Simulation summary

CaSn2Te3 [P-3m1, trigonal] (+1% isotropic strain within the (0001) plane) was studied in HSE06, where its ε_⊥ (normal to the (0001) plane) equals -0.945 %.

AuW3 [Pm-3n, cubic] (uniaxial [111] strain of -0.8%) was studied in HISS, where its energy relative to the unstrained structure equals -0.287 meV/atom and its uniaxial stress (+ tensile, − compressive) equals 0.651 GPa.

Within TM, niggliite (PtSn) is found to have a mean atomic volume of 19.9 Å^3/atom. Experimentally, PtSn (P63/mmc) has a volume of 19.78 Å³/atom (diffraction).

AgRu2Sn4 [R-3m, rhombohedral] was studied in PBEsol, where its enthalpy of formation equals -0.02 eV per atom.

F6InP [R-3, rhombohedral] was studied in HSE06, where its average electron effective mass equals 0.74 m_e.

SnTi3 [Pm-3m, cubic] (sheared by +3.38% between the [110] and [001] axes) was studied in r2SCAN (remark: doubtful), where its average electron speed at the Fermi level equals 1.894 10⁵ m/s.

Within r2SCAN, Cd2HgS4Zn [Pm, monoclinic] ((001)-plane biaxial strain: +3%, cell clamped out of plane) is found to have a ⟨d_NN⟩ of 2.493 angstrom, a shortest Hg nearest-neighbour distance of 2.583 angstrom and a longest Hg bond length in the first coordination shell of 2.617 angstrom.

AlO3Sn [P-31m, trigonal] was studied in SevenNet-0 (machine-learned potential), where its Hill-averaged shear modulus G_H equals 28.82 GPa, its E_VRH equals 78.77 GPa, its elastic stiffness constant C11 equals 215.5 GPa, its elastic stiffness constant C12 equals 85.74 GPa, its elastic stiffness constant C13 equals 43.85 GPa and its elastic stiffness constant C33 equals 140.4 GPa.